{"compound": "Y2MgO4", "space_group": "Imma, no. 74", "method": "HSE06", "minimum optical phonon frequency ω_min at the Γ point (imaginary modes negative) [cm^-1]": 103.3}
{"compound": "Y3AgO6", "space_group": "P2/m", "method": "PBEsol", "minimum optical phonon frequency ω_min at the Γ point (imaginary modes negative) [cm^-1]": -143.6}
{"compound": "VGaO3", "space_group": "R-3", "method": "r2SCAN", "minimum optical phonon frequency ω_min at the Γ point (imaginary modes negative) [cm^-1]": 172.7}
{"compound": "IrGe", "space_group": "P213", "method": "r2SCAN", "minimum optical phonon frequency ω_min at the Γ point (imaginary modes negative) [cm^-1]": 88.54}
{"compound": "In3AlBa", "space_group": "I4mm, no. 107", "method": "PBEsol", "minimum optical phonon frequency ω_min at the Γ point (imaginary modes negative) [cm^-1]": 39.26, "phonon-limited basal-plane resistivity at 300 K [μΩ cm]": 17.07, "phonon-limited resistivity along the c axis at 300 K [μΩ cm]": 45.32, "electron-phonon interaction constant lambda": 0.248, "300 K electron mean free path [nm]": 14.13}
{"compound": "dititanium nitride", "space_group": "Pmmn, no. 59", "method": "PET-OMat-S (machine-learned potential)", "minimum optical phonon frequency ω_min at the Γ point (imaginary modes negative) [cm^-1]": 181.7}
{"compound": "Al4SbBi3", "space_group": "P-43m", "method": "HSE12s", "minimum optical phonon frequency ω_min at the Γ point (imaginary modes negative) [cm^-1]": 49.26}
{"compound": "NiIrZrLi", "space_group": "F-43m, no. 216", "method": "PBEsol", "minimum optical phonon frequency ω_min at the Γ point (imaginary modes negative) [cm^-1]": 144.0}
{"compound": "Sn2InAg", "space_group": "P4/mmm, no. 123", "method": "HSE06", "minimum optical phonon frequency ω_min at the Γ point (imaginary modes negative) [cm^-1]": 32.12}
{"compound": "HgZnSSe", "space_group": "R3m", "system": "-1.5% biaxial strain in the (0001) plane", "method": "Stillinger-Weber (force field)", "minimum optical phonon frequency ω_min at the Γ point (imaginary modes negative) [cm^-1]": 40.58}
{"compound": "CdPO2Cl", "space_group": "P21/m, no. 11", "method": "r2SCAN", "minimum optical phonon frequency ω_min at the Γ point (imaginary modes negative) [cm^-1]": -447.3, "relative permittivity εr (electronic contribution, averaged over directions)": 3.926, "n_avg (long-wavelength limit, mean over directions)": 1.981}
{"compound": "delafossite copper indium oxide", "system": "+2.4% [0001]/[1-100] shear strain", "method": "HSE06", "minimum optical phonon frequency ω_min at the Γ point (imaginary modes negative) [cm^-1]": 125.2}
{"compound": "ZrMo2O8", "space_group": "C2/c", "system": "-2.25% uniaxial strain along [001]", "method": "PBEsol", "minimum optical phonon frequency ω_min at the Γ point (imaginary modes negative) [cm^-1]": 61.57, "relative permittivity εr (electronic contribution, averaged over directions)": 4.995, "n_avg (long-wavelength limit, mean over directions)": 2.235}
{"compound": "ordered LiAl0.5Ga0.5I4", "space_group": "C2, no. 5", "system": "+1.5% uniaxial deformation along [001], cell otherwise fixed", "method": "r2SCAN", "minimum optical phonon frequency ω_min at the Γ point (imaginary modes negative) [cm^-1]": 23.53, "relative permittivity εr (electronic contribution, averaged over directions)": 3.292, "n_avg (long-wavelength limit, mean over directions)": 1.815}
{"compound": "ZrY2P3", "space_group": "I4/mmm, no. 139", "system": "biaxially strained by -1% in the (001) plane", "method": "HSE06", "minimum optical phonon frequency ω_min at the Γ point (imaginary modes negative) [cm^-1]": 106.6}
{"compound": "Rh2Cu3", "space_group": "R-3m", "system": "+0.5% biaxial strain in the (0001) plane", "method": "PET-MAD-S 1.6 (machine-learned potential)", "minimum optical phonon frequency ω_min at the Γ point (imaginary modes negative) [cm^-1]": 72.12}
{"compound": "SnCuScS3", "space_group": "P21/m, no. 11", "method": "PBEsol", "minimum optical phonon frequency ω_min at the Γ point (imaginary modes negative) [cm^-1]": 34.10}
{"compound": "Sr2ZnO2I2", "space_group": "C2/m", "method": "MACE-MPA-0 (machine-learned potential)", "minimum optical phonon frequency ω_min at the Γ point (imaginary modes negative) [cm^-1]": 52.30}
{"compound": "ZrCaK2S4", "space_group": "P2/m, no. 10", "method": "HSE06", "minimum optical phonon frequency ω_min at the Γ point (imaginary modes negative) [cm^-1]": 71.10}
{"compound": "ordered TiGa0.5Al1.5", "space_group": "R-3m, no. 166", "method": "r2SCAN", "minimum optical phonon frequency ω_min at the Γ point (imaginary modes negative) [cm^-1]": 89.19}
{"compound": "PdWHf2", "space_group": "P4/mmm, no. 123", "system": "uniaxial [110] strain of +3%", "method": "HSE06", "minimum optical phonon frequency ω_min at the Γ point (imaginary modes negative) [cm^-1]": 80.35}
{"compound": "3R-WS2", "space_group": "R3m", "system": "+2.4% uniaxial strain along [1-100]", "method": "rev-vdW-DF2", "minimum optical phonon frequency ω_min at the Γ point (imaginary modes negative) [cm^-1]": 286.0, "average lattice thermal conductivity at 300 K [W/(m·K)]": 109.1, "lattice thermal conductivity κ⊥ (normal to c) at 300 K [W/(m·K)]": 162.1, "mean phonon thermal conductivity κph at 300 K, excluding phonon-isotope scattering [W/(m·K)]": 144.2, "experiment": "unstrained WS2 (P63/mmc): thermal conductivity 53 W/(m K) (bilayer), thermal conductivity 124 W/(m K) (in the basal plane, 295 K)"}
{"compound": "ordered Si0.5Sn0.5", "space_group": "R-3m, no. 166", "method": "PET-OMat-S (machine-learned potential)", "minimum optical phonon frequency ω_min at the Γ point (imaginary modes negative) [cm^-1]": -29.80}
{"compound": "Sn2BaTl2Te4", "space_group": "C2/m, no. 12", "system": "+3% uniaxial deformation along [010], cell otherwise fixed", "method": "r2SCAN", "minimum optical phonon frequency ω_min at the Γ point (imaginary modes negative) [cm^-1]": 12.59}
{"compound": "ordered HgS0.2Se0.2Te0.6", "space_group": "R3m, no. 160", "system": "uniaxial [0001] strain of +2%", "method": "SOGGA", "minimum optical phonon frequency ω_min at the Γ point (imaginary modes negative) [cm^-1]": 15.74}
{"compound": "MgNi2Al", "space_group": "P4/mmm", "system": "+2.25% uniaxial strain along [110]", "method": "r2SCAN", "minimum optical phonon frequency ω_min at the Γ point (imaginary modes negative) [cm^-1]": 168.3}
{"compound": "NiCoTiHf", "space_group": "Amm2, no. 38", "system": "with the lattice vectors of HfZrCoNi", "method": "r2SCAN", "minimum optical phonon frequency ω_min at the Γ point (imaginary modes negative) [cm^-1]": 104.1}
{"compound": "Ni3Cu2Ge", "space_group": "Cmmm", "method": "r2SCAN", "minimum optical phonon frequency ω_min at the Γ point (imaginary modes negative) [cm^-1]": 133.8}
{"compound": "In2MgCa", "space_group": "Fm-3m, no. 225", "method": "PBEsol", "minimum optical phonon frequency ω_min at the Γ point (imaginary modes negative) [cm^-1]": 82.76}
{"compound": "In2GaAlP4", "space_group": "Pm", "method": "PET-OMAD-S (machine-learned potential)", "minimum optical phonon frequency ω_min at the Γ point (imaginary modes negative) [cm^-1]": 49.54}
{"compound": "Ga2NSb", "space_group": "Cm, no. 8", "method": "r2SCAN", "minimum optical phonon frequency ω_min at the Γ point (imaginary modes negative) [cm^-1]": 53.77}
{"compound": "PbCdCu2S2Se2", "space_group": "C2, no. 5", "system": "with the lattice vectors of Cu2CdGeS2Se2", "method": "PET-OMAD-S (machine-learned potential)", "minimum optical phonon frequency ω_min at the Γ point (imaginary modes negative) [cm^-1]": 24.65}